First-principles data

When fluorite-type AuGa<sub>2</sub> (-2.4% uniaxial strain along [001]) is calculated with PBEsol (remark: without LO-TO splitting), the highest zone-center phonon is 153 cm⁻¹.
When Ru2MoNi (P-6m2) is calculated with PET-OMAD-S (machine-learned potential) (remark: without LO-TO splitting), the highest zone-center phonon is 246 cm⁻¹.
We ran r2SCAN on D022 vanadium trialuminide (-1.6% uniaxial strain along [110]) (remark: without LO-TO splitting) and found that its highest zone-center phonon is 430 cm⁻¹.
When CNV<sub>2</sub> (P-6m2, #187) is calculated with PET-OMat-S (machine-learned potential) (remark: without LO-TO splitting), the highest zone-center phonon is 694 cm⁻¹.
We ran PET-OMAD-S (machine-learned potential) on As<sub>2</sub>Be<sub>2</sub>Ca (P-3m1, #164) (remark: without LO-TO splitting) and found that its highest zone-center phonon is 465 cm⁻¹.
We ran PBEsol on TiSiC2 (P-4m2) (remark: without LO-TO splitting) and found that its highest zone-center phonon is 762 cm⁻¹.
We ran SevenNet-l3i5 (machine-learned potential) on NbP (niobium phosphide) (P-6m2, #187) (remark: without LO-TO splitting) and found that its highest zone-center phonon is 373 cm⁻¹. In experiments on NbP (I41md), the highest zone-centre phonon is 391 cm⁻¹ (single crystal, Raman at room temperature).
When θ-tantalum nitride (P-6m2, #187) is calculated with PET-OMat-S (machine-learned potential) (remark: without LO-TO splitting), the highest zone-center phonon is 530 cm⁻¹.